First-principles data

Task: estimate the a Pourbaix diagram (r2SCAN, with tabulated energies of ions and oxides) result for PtGaO2 in R-3m.
Answer: share of its atoms other than O and H that dissolve or leave as gas at pH 1 and 0.8 V 50 %, volume of the solids with oxygen that it turns into at pH 1 and 0.8 V, over its own 0.0 and driving force to decompose in water at pH 1 and 0.8 V 0.16 eV per atom

Q: What does a Pourbaix diagram (r2SCAN, with tabulated energies of ions and oxides) give for PtHg2 in P4/mmm?
A: The share of its atoms other than O and H that dissolve or leave as gas at pH 1 and 0.8 V is 0.00 %, the volume of the solids with oxygen that it turns into at pH 1 and 0.8 V, over its own is 0.0 and the driving force to decompose in water at pH 1 and 0.8 V is 0.02 eV per atom.